First-principles data

Q: What does r2SCAN+rVV10 give for NiSe$_{2}$ [C2/m] ((001) biaxial strain, ε = +3.6%)?
A: The DOS within ~0.2 eV of E$_{F}$ is 0.538 states/eV per atom.

Task: estimate the PBEsol+SOC result for MoCu$_{5}$ [P-62m] (keeping the MoPd$_{5}$ lattice).
Answer: DOS within ~0.2 eV of E$_{F}$ 0.686 states/eV per atom

Q: What does r2SCAN meta-GGA give for Ni2CuIn2 [P3m1]?
A: The DOS within ~0.2 eV of E$_{F}$ is 0.547 states/eV per atom.

Task: estimate the rSCAN result for Bi$_{2}$RuAlO$_{6}$ [R-3m] (keeping the Bi$_{2}$RuFeO$_{6}$ lattice).
Answer: DOS within ~0.2 eV of E$_{F}$ 0.298 states/eV per atom, spin polarisation near the Fermi level -100 % and maximum spin magnetic moment on a single atom 0.790 μ_B

Task: estimate the DFT-LDA result for hcp Al [P63/mmc].
Answer: DOS within ~0.2 eV of E$_{F}$ 0.422 states/eV per atom, avg. Fermi velocity v$_{F}$ 14.68 10⁵ m/s, modulus of rigidity (Hill average) 25.78 GPa, aggregate Young's modulus Y (VRH) 70.19 GPa, elastic stiffness coefficient c$_{11}$ 135.3 GPa and elastic stiffness coefficient c$_{12}$ 65.16 GPa
In experiments on Al (Fm-3m), the shear modulus is 25 GPa. In experiments on Al (fcc, Fm-3m), the Young's modulus is 70.6 GPa (293 K).

Q: What does HSE06 hybrid DFT give for Ga$_{5}$As$_{4}$Sb [R-3m] (remark: doubtful)?
A: The DOS within ~0.2 eV of E$_{F}$ is 0.404 states/eV per atom.

Task: estimate the HSE06 hybrid DFT result for CaAgTe$_{2}$ [P4/mmm].
Answer: DOS within ~0.2 eV of E$_{F}$ 0.379 states/eV per atom and avg. Fermi velocity v$_{F}$ 7.138 10⁵ m/s

Q: What does DFT (PBEsol) give for YCu$_{2}$Sn$_{2}$ [P4/nmm] ((001) biaxial strain, ε = -1%)?
A: The DOS within ~0.2 eV of E$_{F}$ is 0.334 states/eV per atom, the energy relative to the unstrained structure is 1.499 meV per atom and the half-trace of the in-plane stress tensor (compression negative) is -1.244 GPa.

Task: estimate the r2SCAN meta-GGA result for Ni$_{2}$W$_{2}$Si$_{3}$Ge [P4mm] (applied [100]–[001] shear of +3%).
Answer: DOS within ~0.2 eV of E$_{F}$ 0.680 states/eV per atom, energy relative to the unstrained structure 1.407 meV per atom and σ$_{shear}$ 1.113 GPa

Q: What does HISS give for Ir5Pd [P4/mmm] (on the lattice of Pt5Pd)?
A: The DOS within ~0.2 eV of E$_{F}$ is 0.711 states/eV per atom.

Q: What does DFT (PBEsol) give for Ca$_{2}$MnO$_{4}$ [I4/mmm] (keeping the Ca$_{2}$TaO$_{4}$ lattice)?
A: The DOS within ~0.2 eV of E$_{F}$ is 0.283 states/eV per atom, the spin polarisation near the Fermi level is 91.97 % and the maximum spin magnetic moment on a single atom is 2.543 μ_B.
Experiment gives unstrained Ca2MnO4 (tetragonal, I4/mmm) an ordered moment of 2 μB (for Mn, 4.2 K).

Q: What does r2SCAN meta-GGA give for HfZrTi$_{2}$Fe$_{2}$Ru$_{2}$ [P-4m2]?
A: The DOS within ~0.2 eV of E$_{F}$ is 0.226 states/eV per atom, the modulus of rigidity (Hill average) is 96.87 GPa, the aggregate Young's modulus Y (VRH) is 249.8 GPa, the elastic stiffness coefficient c$_{11}$ is 319.6 GPa, the elastic stiffness coefficient c$_{12}$ is 168.8 GPa and the elastic stiffness coefficient c$_{13}$ is 104.6 GPa.

Q: What does DFT (PBEsol) give for TaRh2 [Cmcm]?
A: The DOS within ~0.2 eV of E$_{F}$ is 0.665 states/eV per atom and the structural energy difference relative to the Pnma form is 29.27 meV per atom.

Task: estimate the r2SCAN meta-GGA result for Ti$_{2}$Cu$_{3}$ [Cmcm].
Answer: DOS within ~0.2 eV of E$_{F}$ 0.519 states/eV per atom, spin polarisation near the Fermi level 17.43 % and maximum spin magnetic moment on a single atom 0.577 μ_B

Task: estimate the HSE03 result for NbNi$_{2}$Si [Fm-3m].
Answer: DOS within ~0.2 eV of E$_{F}$ 0.365 states/eV per atom and avg. Fermi velocity v$_{F}$ 5.983 10⁵ m/s

Q: What does DFT (PBEsol) give for La$_{3}$In$_{2}$Ga [P-3m1] ((11-20) biaxial strain, ε = +0.8%)?
A: The DOS within ~0.2 eV of E$_{F}$ is 0.605 states/eV per atom, the energy relative to the unstrained structure is 1.248 meV per atom and the half-trace of the in-plane stress tensor (compression negative) is 0.874 GPa.

Task: estimate the r2SCAN meta-GGA result for TiNb$_{6}$Pb [Amm2].
Answer: DOS within ~0.2 eV of E$_{F}$ 0.992 states/eV per atom

Q: What does AM05 give for LaZr [Pm-3m] (keeping the LaIn lattice)?
A: The DOS within ~0.2 eV of E$_{F}$ is 1.645 states/eV per atom and the avg. Fermi velocity v$_{F}$ is 2.800 10⁵ m/s.

Q: What does HSE03 give for L12 ZrIr$_{3}$ [Pm-3m]?
A: The DOS within ~0.2 eV of E$_{F}$ is 0.483 states/eV per atom and the avg. Fermi velocity v$_{F}$ is 6.545 10⁵ m/s.

Q: What does vdW-DF give for Ti$_{3}$Mo$_{4}$ [I4/mmm]?
A: The DOS within ~0.2 eV of E$_{F}$ is 1.079 states/eV per atom.

Task: estimate the r2SCAN meta-GGA result for SnGe$_{2}$ [P6$_{2}$22].
Answer: DOS within ~0.2 eV of E$_{F}$ 0.451 states/eV per atom

Task: estimate the r2SCAN meta-GGA result for TbCuAs2 [P4/nmm] (+0.75% biaxial strain in the (001) plane).
Answer: DOS within ~0.2 eV of E$_{F}$ 1.226 states/eV per atom, spin polarisation near the Fermi level -78.73 %, maximum spin magnetic moment on a single atom 5.989 μ_B, energy relative to the unstrained structure 1.123 meV per atom and half-trace of the in-plane stress tensor (compression negative) 1.300 GPa

Q: What does HSE06 hybrid DFT give for Fe [R-3m]?
A: The DOS within ~0.2 eV of E$_{F}$ is 0.851 states/eV per atom and the avg. Fermi velocity v$_{F}$ is 4.540 10⁵ m/s.

Q: What does DFT-LDA give for CoPd [R-3m] (pressure: 9 GPa)?
A: The DOS within ~0.2 eV of E$_{F}$ is 1.048 states/eV per atom, the avg. Fermi velocity v$_{F}$ is 3.683 10⁵ m/s, the spin polarisation near the Fermi level is -71.57 %, the maximum spin magnetic moment on a single atom is 1.816 μ_B, the magnetocrystalline anisotropy per atom (positive favours an easy axis over an easy plane) is 0.120 meV per atom and the magnetocrystalline anisotropy energy density (positive for an easy axis) is 1.573 MJ/m³.
As measured, CoPd (alloy, Fm-3m) at ambient pressure has an ordered moment of 2 μB (for Co, neutron diffuse scattering).